PBE run on ScCdInO4 (R3m), (11-20) surface, 6.8 Å film finished: ionization energy = 5.3 eV
LDA run on hafnium diselenide (HfSe₂) (P6₃/mmc), two-dimensional (2D) nanosheet, 2-layer stack finished: ionization energy = 6.3 eV
LDA run on (110)-oriented cubic boron arsenide surface, film 15.2 angstroms in thickness finished: ionization energy = 5.3 eV
r2SCAN+rVV10 run on ordered In₀.₅Ga₀.₅Te (P6₃mc), two-dimensional (2D) nanosheet, 1 ML (remark: doubtful) finished: ionization energy = 5.6 eV
LDA run on β-hafnium nitride bromide (R3̄m), two-dimensional (2D) nanosheet, 2-layer stack finished: ionization energy = 6.2 eV
LDA run on (010)-oriented AlInN₄Sc₂ surface (C2/m), film 7.9 angstroms in thickness finished: ionization energy = 4.1 eV
LDA run on palladium thiophosphate (Pd₃P₂S₈) (P3̄m1), two-dimensional (2D) nanosheet, 3-layer stack finished: ionization energy = 6.2 eV
revPBE+D3(BJ) run on (100)-oriented rutile germanium dioxide surface (P4₂/mnm), film 11.1 angstroms in thickness finished: ionization energy = 8.3 eV
LAK run on (100)-oriented AlAs₃Ga₂ surface (I4̄m2), film 10.2 angstroms in thickness finished: ionization energy = 5.4 eV
PBE+D3 run on zinc-blende CdS (F-43m), (110) surface, 6.2 Å film finished: ionization energy = 5.9 eV; vs experimental value: CdS (phase not stated): ionisation energy 6.7 eV (single crystal, (110) face, 1x1 surface)
PBE run on ZnSiO3 (C2/m), (100) surface, 5.0 Å film finished: ionization energy = 6.5 eV
PBE run on (112̄0)-oriented AlInMgO₄ surface (R3m), film 8.3 angstroms in thickness finished: ionization energy = 5.7 eV
PBEsol run on (101̄0)-oriented wurtzite zinc oxide surface (P6₃mc), film 11.4 angstroms in thickness finished: ionization energy = 5.8 eV; vs experimental value: ionisation energy 7.82 eV ((10-10) face)
PBE run on antimony (Sb), (112̄0) slab, around 11 angstroms thick, outermost antimony swapped out for arsenic (remark: doubtful: the k-points may have missed a band edge, or a crossing of bands) finished: ionization energy = 4.8 eV
LDA run on CdI2-type hafnium disulfide, two-dimensional (2D) nanosheet, 1 ML finished: ionization energy = 6.5 eV
r2SCAN run on InTe (I4/mcm), (101) surface, 8.1 Å film finished: ionization energy = 4.3 eV